Simulation summary

Within rev-vdW-DF2, trigonal CoN2 (space group P-3m1, trigonal) (in the CoO2 lattice) is found to have a lowest optical phonon frequency at Γ (imaginary shown as negative) of -305.6 cm^-1.
cubic Laves phase ZrW2 (-3.6% (001) biaxial strain) was studied in r2SCAN meta-GGA, where its lowest optical phonon frequency at Γ (imaginary shown as negative) equals 140.1 cm^-1.
Within DFT (PBE), cubic Ni2InSb (space group Fm-3m, cubic) is found to have a lowest optical phonon frequency at Γ (imaginary shown as negative) of 83.98 cm^-1.
orthorhombic BN (space group Fmm2, orthorhombic) was studied in GFN1-xTB (tight binding), where its lowest optical phonon frequency at Γ (imaginary shown as negative) equals 635.2 cm^-1.
rhombohedral Sc2In2BN5 (space group R3m, rhombohedral) was studied in MACE-MPA-0 (machine-learned potential), where its lowest optical phonon frequency at Γ (imaginary shown as negative) equals -561.8 cm^-1.
Within rigid-ion Morse (force field), tetragonal SrTiO3 (space group P4mm, tetragonal) (remark: doubtful) is found to have a lowest optical phonon frequency at Γ (imaginary shown as negative) of 169.2 cm^-1.
tetragonal InAlP2 (space group P-4m2, tetragonal) was studied in DFT (PBEsol), where its lowest optical phonon frequency at Γ (imaginary shown as negative) equals 58.85 cm^-1, its average ε∞ equals 9.605 and its long-wavelength refractive index n∞ averaged over polarisation directions equals 3.099. Experiment gives InAlP2 (alloy, F-43m) a refractive index of 2.9251 (film, at 1735.21 nm, spectroscopic ellipsometry at 1.735 µm).
Within PET-OMat-S (machine-learned potential), rhombohedral Hf2Zr2CN3 (space group R3m, rhombohedral) is found to have a lowest optical phonon frequency at Γ (imaginary shown as negative) of 87.25 cm^-1.